Calculated properties

formula, symmetry, case, theory, remark, result, lab value
AlIn₃O₆, #146, biaxially strained by +1.6% in the (0001) plane, PBEsol, doubtful, hole conductivity effective mass (directional harmonic mean) 2.637 m_e, -
Pt5S7Se3, P3m1, P3m1 order with 10% unlike pairs, MACE-MPA-0 (machine-learned potential), doubtful: it includes the strain energy of another functional's geometry, E_f -0.32 eV atom⁻¹, -
GaInP₂, #31, -, LDA, -, electron effective mass 0.07 m_e, "GaInP2 (alloy, F-43m): electron mass 0.092 m_e (film, optically detected cyclotron resonance)"
GeSiN₂O, #8, "(100) in-plane biaxial strain of -2.25%, no out-of-plane cell relaxation", r²SCAN, -, hole conductivity effective mass (directional harmonic mean) 1.883 m_e; elastic strain energy 13.61 meV atom⁻¹; direction-averaged in-plane stress σ_ip (positive for tension) -7.364 GPa, -
hcp technetium, -, under uniaxial strain of -1.2% in the [11̄00] direction, PBEsol, -, average volume per atom 13.9 A^3/atom, unstrained Tc (P63/mmc): volume 14.30 Å³/atom (diffraction)
InSc₄N₅, #12, -, PBEsol, -, electron effective mass 0.41 m_e, -
TiZrHf₂O₈, #3, under uniaxial strain of -0.8% in the [001] direction, PBE, -, unit cell dimension a 5.595 Å; b 5.613 Å; unit-cell parameter c 5.874 Å; D_calc 6.344 g cm⁻³; nearest-neighbor distance averaged over all atoms 2.019 Å; smallest first-neighbour distance of oxygen 1.974 Å, -
orthorhombic cesium lead tribromide, -, biaxially strained by -1.2% in the (001) plane, PBE, -, average volume per atom 39.7 A^3/atom, unstrained CsPbBr3 (Pnma): volume 39.83 Å³/atom (diffraction)
MnZnO₂, #99, -, PBEsol, -, calculated band gap E_g 0.00 eV, -
TiHfSi, P63/mmc, -, PBE, without LO-TO splitting, highest-frequency Γ mode without LO–TO splitting 337 1/cm, -
Sr2RuSnO6, P4/mbm, -, PBE, -, average volume per atom 13.1 A^3/atom, -
Ti₃BaO₆, #123, at 3 GPa, PBE, -, net magnetization 0.17 μ_B/atom, -
Cu₂Au, #164, under uniaxial strain of -2% in the [0001] direction, EAM (force field), -, elastic strain energy 3.716 meV atom⁻¹; tension-positive uniaxial stress -4.516 GPa, -
NbHfO₄, #115, -, PBEsol, -, density of states N(E) averaged over approximately E_F ± 0.2 eV 0.649 states/eV per atom, -
WTa3O8, Pmmm, -, PET-OMat-S (machine-learned potential), -, bulk modulus B 221 GPa, -
BaSiN2, Cmce, -, PET-OMAD-S (machine-learned potential), -, average volume per atom 15.0 A^3/atom, "volume 15.09 Å³/atom (150 K, diffraction)"
CoNi3Ge2Si2, Pm, -, MACE-MPA-0 (machine-learned potential), -, average volume per atom 12.7 A^3/atom, -
SnO₂ (stannic oxide), #5, biaxially strained by -1% in the (001) plane, PBEsol, -, elastic strain energy 0.660 meV atom⁻¹; direction-averaged in-plane stress σ_ip (positive for tension) -0.271 GPa, -
MgHfTa2O8, C2, -, PBEsol, doubtful, electron effective mass 1.25 m_e, -
SiZr₅N₆, #12, -, PBE, -, average volume per atom 11.6 A^3/atom, -
Hf2MoN3, Immm, -, vdW-DF-cx, doubtful: it includes the strain energy of another functional's geometry, E_f -1.49 eV atom⁻¹, -
gamma′-Co₃Ta, -, -, r²SCAN, -, lowest optical phonon frequency at Γ (imaginary shown as negative) 176.1 1/cm, -
Sn2Si4CGe5, Cm, at 6 GPa, r²SCAN, -, calculated band gap E_g 0.00 eV, -
InNaO, P4/mmm, "+1.5% biaxial strain in the (001) plane, other dimensions held", PBE, -, density of states N(E) averaged over approximately E_F ± 0.2 eV 0.220 states/eV per atom; ⟨v_F⟩ 5.168 10⁵ m/s; elastic strain energy 1.398 meV atom⁻¹; direction-averaged in-plane stress σ_ip (positive for tension) 1.105 GPa, -